Within r2SCAN+U, Cr₃O₄ in Immm is found to have a highest magnetic moment on any atom of 2.72 Bohr magnetons, a saturation magnetic polarisation J_s of 0.00 T, a magnitude of the spin polarisation P at the Fermi energy of 0.0 % and a min(E_non-FM) − E_FM of -88 meV per magnetic atom. Within DFT-PBE, Cu₂Fe₃S₁₀ in P2/m is found to have an E_form of -0.31 eV atom⁻¹. Within DFT-HSE06, RbAuSe in Pmma is found to have a calculated band gap of 2.40 eV. TiW₃O₈ in P1 was studied in DFT-r2SCAN, where its shear modulus equals 116 GPa and its E equals 305 GPa. Within DFT-PBE, RbGdTe₂ in R3̄m is found to have a magnetic moment of 0.00 μB/atom. MgOsGe₂ in Immm was studied in DFT-r2SCAN, where its E_form equals 0.04 eV atom⁻¹. Within DFT-r2SCAN, ThAl2 in P6/mmm is found to have a shear modulus of 64 GPa and an E of 156 GPa. Within DFT-HSE06, CsPb2BrF4 in P-3m1 is found to have an E_form of -2.21 eV atom⁻¹. Rb₂AgSbCl₆ in Fm3̄m was studied in HSEsol, where its average volume per atom equals 29.2 Å3/atom. Within DFT-r2SCAN, Na₂HgGeSe₄ in I4̄ is found to have an average volume per atom of 28.9 Å3/atom. B3P3N8 in Pm was studied in DFT-HSE06, where its calculated minimum vertical gap between the valence and conduction bands equals 3.89 eV. CrNbV₂O₈ in Cm was studied in r2SCAN+U, where its mass density equals 4.97 g/cc. Within DD-r2SCANH, orthorhombic CaTiO₃ in Pnma is found to have a smallest vertical gap relative to the band gap E_g, both from DD-r2SCANH of 0.00 eV. BaCu₂S₂ in Fmmm was studied in PBEsol, harmonic, where its lowest Γ-point optical phonon frequency (PBEsol, negative if imaginary) equals 8 1/cm, its GGA-PBEsol frequency of the top Gamma-point phonon excluding the LO shift equals 390 1/cm, its min ω_ph(q) over cell-doubling q (PBEsol, < 0 if imaginary) equals -11 1/cm, its most negative phonon frequency (PBEsol, 0 if no imaginary modes) equals -11 1/cm and its maximum phonon frequency (PBEsol) equals 415 1/cm. Na₂InSbS₄ in R3̄m was studied in DFT-r2SCAN, where its average volume per atom equals 21.9 Å3/atom. Within vdW-DF-cx, CuI in Cm is found to have an average volume per atom of 26.6 Å3/atom. In experiments on CuI (F-43m), the volume is 29.08 Å³/atom (diffraction).